Computed values

CsInCl2 in Cmcm, #63, +1.5% shear strain between [100] and [001] by HSE06@PBE → theoretical direct gap Eg,dir 2.667 eV
LaYAl2O6 in R32, #155 by PBE0@PBE → theoretical direct gap Eg,dir 7.443 eV
CdZn3S2Se2 in P3m1 by HSE06@PBE → theoretical energy band gap 1.58 eV
CsInNb2O7 in P4/mmm, #123 by DFT (r2SCAN) → volumetric mass density 5.399 g cm⁻³, average nearest-neighbor distance ⟨dNN⟩ 2.095 Å, length of lattice vector a 3.857 Å, lattice constant c 11.28 Å, average distance from the In site to its 12 nearest neighbors 2.640 Å
Hf4Se3S5, sheet by RPBE → theoretical energy band gap 0.75 eV
AlB2-type zirconium diboride, -2.4% biaxial strain in the (0001) plane by AM05 → cell volume per atom 9.7 Å^3/atom; vs experimental value: unstrained ZrB2 (P6/mmm): volume 10.18 Å³/atom (diffraction)
Fe4CoPtNi4 in Pm, +1.5% biaxial strain in the (001) plane by EAM (force field) → strain energy per atom 4.901 meV atom⁻¹, average in-plane stress (σxx + σyy)/2 (tensile > 0) 4.388 GPa
HfZr3O8 in C222, #21 by MACE-MPA-0 (machine-learned potential) → shear modulus (VRH average) 35.00 GPa, Young's modulus E in the Hill approximation 97.72 GPa, Poisson's ratio (Voigt–Reuss–Hill average) 0.396, longitudinal sound speed in the polycrystalline material 6.120 km/s, transverse acoustic velocity vT in polycrystalline form 2.542 km/s, Debye temperature from elastic constants 348.6 K
ZrI4 (zirconium tetraiodide) in C2/c, #15, -2.25% biaxial strain in the (001) plane, other dimensions held by PET-OMAD-S+D3(BJ) (machine-learned potential) → strain energy per atom 5.280 meV atom⁻¹, average in-plane stress (σxx + σyy)/2 (tensile > 0) -1.203 GPa
MnCo in P4/mmm, #123, -2% biaxial strain in the (110) plane by DFT-PBEsol → net magnetic moment μ 0.40 μB/atom
MgZnGa4O8 in F-43m, #216 by MACE-MPA-0 (machine-learned potential) → incompressibility 164 GPa
SiGe in I-4m2, #119 by GFN1-xTB (tight binding) → cell volume per atom 23.1 Å^3/atom
GaTe (gallium telluride), sheet, -1% biaxial strain in its plane by PET-OMat-S (machine-learned potential) → strain energy per atom 1.328 meV atom⁻¹, mean in-plane stress (σxx + σyy)/2 (negative in compression) -0.521 N/m
PtNiGe2 in P21/m, +1% biaxial strain in the (001) plane, other dimensions held by SCAN → N(E) within ~0.2 eV of EF 0.342 states/eV per atom
Ge2HfN4 in Cc, #9, +1.5% biaxial strain in the (100) plane, other dimensions held by B3LYP → theoretical direct gap Eg,dir 3.057 eV
wurtzite gallium antimonide by GW (G0W0 from PBE) → theoretical energy band gap 0.68 eV; vs experimental value: GaSb (P63mc): band gap 0.84 eV (nanostructure, monochromated valence EELS onset)
TaW2Mo2C5 in P-6m2, #187, P-6m2 order with 13% unlike pairs by revPBE → N(E) within ~0.4 eV of EF 0.295 states/eV per atom
Ge3Hf3N8 in P-6, #174, +2% biaxial strain in the (0001) plane by DFT-PBEsol → out-of-plane strain normal to (0001) -1.195 %
Ge2Y2Te5 in P-3m1, #164 by rev-vdW-DF2 → ΔHf -0.79 eV atom⁻¹
RbCuAlN2 in P-4m2, #115 by HSEsol → largest local spin magnetic moment μ_spin 0.538 μB
In4Se3S in Cm, #8, +3% biaxial strain in the (100) plane by PBE+D3(BJ) → theoretical energy band gap 0.00 eV
TiOS in P-4m2, #115 by GW (G0W0 from PBEsol) → theoretical direct gap Eg,dir 2.151 eV
RbSn2AsBr2 in P-6m2 by DFT-PBEsol → incompressibility 31 GPa
IrCo in R-3m, #166 by MACE-MPA-0 (machine-learned potential) → cell volume per atom 13.0 Å^3/atom